Simulation summary

compound & symmetry & case & method & remark & result & experiment \\
\hline
wurtzite CdSe & P63mc & +1% biaxial strain in the (10-10) plane & DFT (PBEsol) & - & strain energy 0.981 meV per atom; average in-plane stress (tensile positive) 0.694 GPa & - \\
1T-platinum disulphide & P-3m1 & ε_biax = -1.5% in the (10-10) plane & DFT-LDA & - & strain energy 3.914 meV per atom; average in-plane stress (tensile positive) -2.424 GPa & - \\
Hg2STe & P3m1 & - & WC & - & atomic volume 30.1 Å³/atom & - \\
InAlP2 & P-4m2 & - & WC & - & calculated minimum direct energy gap 1.589 eV & In0.5Al0.5P (zincblende random alloy, F-43m): smallest direct gap = 2.6 eV (film, low-temperature optical absorption) \\
Sn8PbSi & I-4 & - & MS-B86bl & - & density of electronic states g(E) within roughly 0.2 eV on either side of the Fermi level 0.053 states/eV per atom & - \\
SbInSe2 & Cm & - & r2SCAN meta-GGA & - & hole effective mass (harmonic mean over directions) 0.262 m0 & - \\
Sn2Cd3SSe4 & R3m & - & vdW-DF2 & - & atomic volume 27.4 Å³/atom & - \\
KTlH2F4 & I422 & - & B3LYP & - & atomic volume 15.6 Å³/atom & - \\
HfZrMoCu & F-43m & - & HSE06 hybrid DFT & - & density of electronic states g(E) within roughly 0.2 eV on either side of the Fermi level 0.583 states/eV per atom; mean Fermi velocity ⟨vF⟩ 4.708 10⁵ m/s; G_Hill 59.83 GPa; aggregate Young's modulus Y (VRH) 158.0 GPa; stiffness matrix element C11 218.0 GPa; stiffness matrix element C12 111.3 GPa & - \\
LaAuGa2 & R-3m & ε_biax = -1.5% in the (0001) plane & r2SCAN meta-GGA & without LO-TO splitting & maximum zone-center phonon frequency (no LO-TO splitting) 190 cm-1 & - \\
BaMgO2 & Pnma & - & DFT (PBEsol) & - & formation enthalpy -2.66 eV atom⁻¹ & - \\
Zn3In2O6 & R3m & +3% biaxial strain in the (0001) plane & DFT-LDA & - & atomic volume 12.8 Å³/atom & - \\
InAlPAs & P3m1 & - & PET-MAD-S 1.6 (machine-learned potential) & - & atomic volume 24.3 Å³/atom & - \\
Zn5SSe4 & I4/mmm & - & MACE-MPA-0 (machine-learned potential) & - & G_Hill 35.88 GPa; aggregate Young's modulus Y (VRH) 92.01 GPa; stiffness matrix element C11 119.8 GPa; stiffness matrix element C12 41.99 GPa; stiffness matrix element C13 49.45 GPa; stiffness matrix element C33 112.1 GPa & - \\
Al3P2As & I-4m2 & - & GFN1-xTB (tight binding) & - & stiffness matrix element C44 45.46 GPa; Hill-averaged Poisson ratio 0.284; HV (empirical estimate) 5.256 GPa; isotropic aggregate VP 6.414 km/s; speed of sound (shear waves, polycrystal) 3.521 km/s; Debye temperature ΘD from the average sound velocity 420.4 K & - \\
CsAuC2 & P42/mmc & - & DFT (PBEsol) & - & average electronic part of the relative permittivity 3.958; directionally averaged long-wavelength refractive index 1.989; optical birefringence (extraordinary minus ordinary) -0.442 & - \\
TaTiGe & I4/mmm & - & DFT (PBEsol) & without LO-TO splitting & maximum zone-center phonon frequency (no LO-TO splitting) 388 cm-1 & - \\
CaAl2S4 & P-42m & - & HSE06 hybrid DFT & - & calculated energy band gap 3.59 eV & CaAl2S4 (Fddd): band gap = 4.83 eV (single crystal, 13 K, optical absorption) \\
MgHfGa2 & P4/mmm & - & r2SCAN meta-GGA & without LO-TO splitting & maximum zone-center phonon frequency (no LO-TO splitting) 302 cm-1 & - \\
HgAl2 & Fm-3m & - & HSE12+SOC & - & density of electronic states g(E) within roughly 0.2 eV on either side of the Fermi level 0.193 states/eV per atom; mean Fermi velocity ⟨vF⟩ 11.04 10⁵ m/s & - \\
NbRuIrCu & Pmmm & - & DFT (PBEsol) & - & Hill-averaged Poisson ratio 0.311; isotropic aggregate VP 5.647 km/s; speed of sound (shear waves, polycrystal) 2.955 km/s; Debye temperature ΘD from the average sound velocity 408.8 K & - \\
AuAl4Si & P4/mmm & - & r2SCAN meta-GGA & - & formation enthalpy -0.18 eV atom⁻¹ & - \\
V4I5Br3 & Cm & - & PBEsol+DMFT & not the ground state & calculated energy band gap 2.40 eV & - \\
GaAlPSb & Pmc21 & in the GaAlAsSb lattice & HSE06 hybrid DFT & without LO-TO splitting & maximum zone-center phonon frequency (no LO-TO splitting) 401 cm-1 & - \\
Ta2WGe6 & C222 & - & SevenNet-l3i5 (machine-learned potential) & - & formation enthalpy -0.11 eV atom⁻¹ & - \\
Nb5In & P4/mmm & ε_biax = +2.4% in the (001) plane & PET-OMat-S (machine-learned potential) & - & atomic volume 19.4 Å³/atom & - \\
ZnGaSnBi3 & C2 & - & PET-OMat-S (machine-learned potential) & - & highest Γ-point phonon frequency of the simulation cell 164.4 cm-1 & - \\
Sc2AsSe & P63/mmc & - & r2SCAN meta-GGA & - & crystal density 4.907 g/cc; mean distance to the closest neighbouring atom 2.709 Å; a 3.843 Å; lattice parameter c 12.90 Å; mean distance between the selenium site and the 6 closest atoms 2.816 Å & - \\
ScTiZn & P4/nmm & - & r2SCAN meta-GGA & - & crystal density 4.793 g/cc; mean distance to the closest neighbouring atom 2.790 Å; a 3.128 Å; lattice parameter c 11.20 Å; mean distance between the zinc site and the 13 closest atoms 2.951 Å & - \\
AuB & P-3m1 & - & MS0 & - & atomic volume 12.5 Å³/atom & - \\
In2Ga2AlP5 & Imm2 & - & HSE06 hybrid DFT & - & calculated energy band gap 2.25 eV & - \\
TiAgAl & P63/mmc & - & DFT (PBEsol) & - & density of electronic states g(E) within roughly 0.2 eV on either side of the Fermi level 0.936 states/eV per atom; G_Hill 59.85 GPa; aggregate Young's modulus Y (VRH) 154.4 GPa; stiffness matrix element C11 228.9 GPa; stiffness matrix element C12 91.37 GPa; stiffness matrix element C13 74.36 GPa & - \\